Calculated properties

Compound & Space group & Case & Theory & Remark & Result & experiment \\
\hline
orthorhombic MgO$_4$Se & No. 63 & +3% biaxial strain in the (001) plane & PET-MAD-S 1.6 (machine-learned potential) & - & energy difference ΔE with respect to the unstrained lattice 12.95 meV per atom; average in-plane stress (tensile positive) 5.508 GPa & - \\
orthorhombic HfO$_4$Si & No. 65 & at 4.5 GPa & PBEsol & - & longest Si bond length in the first coordination shell 1.867 Å; volume change -1.668 % & - \\
orthorhombic N$_6$Nb$_4$TiV & No. 25 & at 4 GPa & PET-OMAD-S (machine-learned potential) & - & mean atomic volume 9.9 A^3/atom & - \\
rhombohedral CdGeO$_6$SnZn & No. 146 & +1.8% shear strain between [0001] and [1-100] & PBEsol & doubtful & harmonic mean of the directional hole effective masses 2.376 m_0 & - \\
vacancy-ordered double perovskite Rb2TeCl6 & Fm-3m & -1.2% biaxial strain in the (001) plane & PBE & - & softest optical mode frequency at q = 0 (negative if unstable) -27.59 cm⁻¹; mean high-frequency relative permittivity 3.134; mean long-wavelength refractive index 1.770; birefringence n$_∥$ − n$_⊥$ relative to the optic axis -0.001 & unstrained Rb2TeCl6 (Fm-3m): refractive index 1.867 (powder, at 589 nm, grain immersion in white light) \\
monoclinic ordered Zr$_{0.5}$Ti$_{0.5}$Si$_2$ & No. 12 & -0.8% biaxial strain in the (100) plane & vdW-DF-cx & - & mean density of states in a window of roughly ±0.4 eV centred on E$_F$ 0.260 states/eV per atom & - \\
monoclinic Ni$_3$Sb$_2$Sn$_2$ & No. 8 & -2.4% biaxial strain in the (001) plane, other dimensions held & PBEsol & - & mean density of states in a window of roughly ±0.2 eV centred on E$_F$ 0.382 states/eV per atom; energy difference ΔE with respect to the unstrained lattice 18.22 meV per atom; average in-plane stress (tensile positive) -7.181 GPa & - \\
CoF2 & P42/mnm & - & PBE & - & calculated minimum direct band gap 0.618 eV & - \\
AgCu3O2 & R-3m & at 16 GPa & vdW-DF-cx & - & calculated minimum direct band gap 0.827 eV & - \\
hexagonal Ga$_2$Y & No. 191 & - & PBE & - & mean density of states in a window of roughly ±0.2 eV centred on E$_F$ 0.418 states/eV per atom; mean magnitude of the group velocity on the Fermi surface 6.359 10⁵ m/s; intraband plasma frequency ω$_p$ (isotropic average) 4.785 eV; in-plane Drude plasma frequency 5.050 eV; Drude plasma energy ħω_p along the c axis 4.205 eV; directionally averaged resistivity–mean free path product 14.87 10⁻¹⁶ Ω m² & - \\
SnZnO2 & P4mm & at 4 GPa & SevenNet-0+D3(BJ) (machine-learned potential) & - & mean atomic volume 13.6 A^3/atom & - \\
AlGa3N4 & P3m1 & -0.75% uniaxial strain along [11-20] & HSE06@PBE & - & calculated energy band gap 3.64 eV & Al0.25Ga0.75N (alloy): optical gap 4.2 eV (film, nanostructure, 10 K, approximate absorption edge, waveguide layer in GaN quantum dot heterostructure, photoluminescence excitation) \\
cubic BAs & F-43m & +3.38% shear strain between [110] and [001] & GFN1-xTB (tight binding) & - & calculated energy band gap 1.08 eV & unstrained BAs (zincblende, F-43m): band gap 1.82 eV \\
rhombohedral LiNaNbO$_6$Ta & No. 146 & +3% biaxial strain in the (11-20) plane & revPBE & - & calculated energy band gap 2.95 eV & - \\
cubic Mn$_3$NRh & No. 221 & - & LDA & - & cell length a 3.678 Å; density 9.402 g cm⁻³; mean NN distance 1.991 Å; distance from manganese to the closest atom in its first coordination shell 1.839 Å; longest Mn bond length in the first coordination shell 1.839 Å & - \\
hexagonal ordered GaTe$_{0.5}$Se$_{0.5}$ & No. 187 & at 2 GPa & HSE06@PBE & - & calculated minimum direct band gap 0.868 eV & GaTe0.5Se0.5 (alloy, monoclinic, C2/m): band gap 1.8 eV (nanostructure, photoluminescence) \\
Ru3Ti & Immm & - & PET-MAD-S 1.6 (machine-learned potential) & without LO-TO splitting & highest-frequency Γ mode without LO–TO splitting 278 cm⁻¹ & - \\
monoclinic ordered CdSe$_{0.875}$Te$_{0.125}$ & No. 12 & - & PET-OMAD-S (machine-learned potential) & - & B$_0$ 63 GPa & - \\
orthorhombic AlN$_3$ScY & No. 44 & +1.2% biaxial strain in the (001) plane & PBEsol & doubtful & electron effective mass 0.29 m_0 & - \\
3C-CSi & No. 216 & -1% biaxial strain in the (001) plane & EDIP (force field) & - & mean atomic volume 10.2 A^3/atom & unstrained CSi (F-43m): volume 10.35 Å³/atom (diffraction) \\
tetragonal BeTa$_2$ & No. 140 & - & revTPSS & doubtful: it includes the strain energy of another functional's geometry & ΔH$_f$ -0.16 eV atom⁻¹ & - \\
orthorhombic GeO$_8$Zr$_3$ & No. 71 & - & PBE & - & longest Zr bond length in the first coordination shell 2.149 Å & - \\
CdBi4Te7 & P-3m1 & - & rev-vdW-DF2 & doubtful: the gap is so narrow that the bands may be inverted & harmonic mean of the directional hole effective masses 0.160 m_0 & - \\
cubic SrTiO3 & Pm-3m & +1% uniaxial strain along [001] & r2SCAN & without LO-TO splitting & highest-frequency Γ mode without LO–TO splitting 540 cm⁻¹ & unstrained SrTiO3 (cubic perovskite, Pm-3m): highest zone-centre phonon 546.1 cm⁻¹ (single crystal, 300 K, FTIR reflectivity) \\